With r2SCAN+D3(BJ), we obtain for Ag2TeI6 (space group R-3) a calculated smallest direct gap of 1.564 eV. Experiment gives unstrained SnS2 (CdI2 type, P-3m1) a smallest direct gap of 2.88 eV (single crystal, forbidden direct transitions, optical absorption). With HSE06+D3, we obtain for 2H-SnS2 (space group P-3m1) (sheared by +1.2% between the [1-100] and [11-20] axes) a calculated smallest direct gap of 2.817 eV, an energy relative to the unstrained cell of 0.538 meV/atom and a shear stress of 0.586 GPa. Calculations on Rb2InGaAs2O (space group Cm) (under 1 GPa pressure) with PBEsol yield a calculated smallest direct gap of 0.980 eV. Experiment gives Ga2Te5 (I4/m) a smallest direct gap of 1.36 eV (film, optical absorption corrected for scattering). Calculations on Ga2Te5 (space group I4/m) (uniaxial strain ∥ [100]: +3%, transverse dimensions constant) with DSH yield a calculated smallest direct gap of 1.854 eV. With HSE06, we obtain for PtO2 (space group Pa-3) a calculated smallest direct gap of 1.531 eV and a hole mass (harmonic mean over directions) of 2.035 m_e. In the lab, Ga4PAs3 (alloy, F-43m) shows a band gap of 1.72 eV (film, photoluminescence). With HSE06, we obtain for Ga4PAs3 (space group Amm2) a calculated smallest direct gap of 1.421 eV. With HSE06, we obtain for Pb3Mg2Se2Te3 (space group R3m) a calculated smallest direct gap of 1.304 eV. In the lab, N2 (Pa-3) shows an optical gap of 8.5 eV (film, 6 K, VUV absorption). Calculations on N (space group Cmcm) (under 4.5 GPa pressure) with HSE06+D3 yield a calculated smallest direct gap of 8.742 eV and a hole mass (harmonic mean over directions) of 3.071 m_e. Experiment gives AlH3 (R-3c) an optical gap of 3.72 eV (powder, UV-vis diffuse reflectance absorption edge). Calculations on AlH3 (space group R-3c) with GW (G0W0@PBEsol) yield a calculated smallest direct gap of 4.617 eV. Calculations on C4H7N3Se2 (space group P21/c) with HSE06+D3 (remark: doubtful: the cells may differ in a second way, such as a distortion that only some of them made, so their differences needn't come from the stated change) yield a calculated smallest direct gap of 1.899 eV and a hole mass (harmonic mean over directions) of 1.204 m_e. With RS-DDH, we obtain for FeC6Si2N6 (space group P-3m1) a calculated smallest direct gap of 5.122 eV. As measured, Cu2ZnSiS4 (wurtz-stannite, Pmn21) has a smallest direct gap of 3.32 eV (300 K). Calculations on stannite Cu2ZnSiS4 (space group I-42m) with LDA yield a calculated smallest direct gap of 1.167 eV.